Computed values

HSE06 predicts that CuAl2AsSe2 (I-4m2) has a theoretical band gap Eg of 1.83 eV.

r2SCAN predicts that hexagonal Be₂Zr (P6₃/mmc) has a theoretical band gap Eg of 0.00 eV.

HSE06 predicts that hexagonal NbSeCl (P6₃mc) has a theoretical band gap Eg of 1.51 eV.

HSE06 predicts that monoclinic Al₃RbTe₅ (Cm) has a theoretical band gap Eg of 1.69 eV.

HSE06 gives MgWO4 (C2/m) a theoretical band gap Eg of 5.87 eV. In the lab, MgWO4 (P2/c) shows an optical gap of 4.17 eV (at an unstated temperature, by ultraviolet–visible spectroscopy, on a sample made by solid-state reaction).

GW (G₀W₀@r2SCAN) gives orthorhombic CuRbO₂ (Cmcm) (start: r²SCAN) a theoretical band gap Eg of 3.29 eV.

DD-RSH-CAM with spin-orbit coupling gives monoclinic Bi₂I₅Cl (Cm) a theoretical band gap Eg of 1.98 eV.

r2SCAN predicts that AuAlO2 (R-3m) has a theoretical band gap Eg of 0.94 eV.

DD-r2SCANH with spin-orbit coupling predicts that trigonal Mg₂SrP₂ (P-3m1) has a theoretical band gap Eg of 2.48 eV.

HSE06 gives tetragonal LiPbO₂H (P4/nmm) a theoretical band gap Eg of 2.93 eV.

r2SCAN predicts that orthorhombic ThO₂ (Pnma) has a theoretical band gap Eg of 4.02 eV. In the lab, ThO2 (Fm-3m) shows a band gap of 5.5 eV (approximate).

HSE06 gives berlinite (AlPO₄) a theoretical band gap Eg of 7.72 eV. Experimentally, AlPO4 (phase not stated) has an optical gap of 8.1 eV.

HSE06 gives Na5Co2Al3O10 (C2/m) a theoretical band gap Eg of 4.67 eV.

HSE06 predicts that Cs2BeTiO4 (Imm2) has a theoretical band gap Eg of 5.49 eV.

HSE06 gives 2H-WSeS a theoretical band gap Eg of 1.42 eV. As measured, WSeS (P3m1) has an optical gap of 1.9 eV (film, 1 layer, 0 K, photoluminescence).

DD-r2SCANH with spin-orbit coupling predicts that monoclinic SrS₂C₂N₂ (C2/m) has a theoretical band gap Eg of 5.82 eV.